First-principles data

| Crystal | Symmetry | System | lab value | Functional | Remark | Result |
|---|---|---|---|---|---|---|
| Au4Ag2ZnCd | I4/mmm | +3% uniaxial strain along [110], other dimensions held | - | PBEsol | - | lowest optical-branch frequency at the BZ center (negative for an imaginary mode) 49.66 cm^-1 |
| cubic WRu2Zn | Fm-3m | under an applied pressure of 10 GPa | - | PBEsol | - | lowest optical-branch frequency at the BZ center (negative for an imaginary mode) 152.7 cm^-1 |
| orthorhombic CSi9 | Imm2 | - | - | r²SCAN | - | electronic density of states near the Fermi level (within about 0.2 eV) 0.026 states/eV per atom; Hill-averaged shear modulus GH 78.31 GPa; E_Hill 188.9 GPa; Poisson's ratio (Hill) 0.206; empirical Vickers hardness estimate 11.82 GPa; polycrystalline longitudinal sound velocity 9.255 km/s |
| cubic Mg2Si | Fm-3m | - | volume = 21.34 Å³/atom (diffraction) | PET-OMAD-S (machine-learned potential) | - | atomic volume 21.1 Å^3/atom |
| hexagonal YPd2In | P6_3/mmc | under an applied pressure of 9 GPa | - | HSE06 | - | atomic volume 18.9 Å^3/atom |
| orthorhombic TiAlMoNi | Cmm2 | - | - | AM05 | - | E_f -0.32 eV/atom |
| monoclinic GeHfO3 | P2_1/m | - | - | MN15-L | - | calculated lowest direct band-gap energy E_dir 2.513 eV |
| tetragonal Sr3AsClBr2 | P4/mmm | - | - | LDA | without LO-TO splitting | highest phonon wavenumber at q = 0 (without LO–TO splitting) 178 cm^-1 |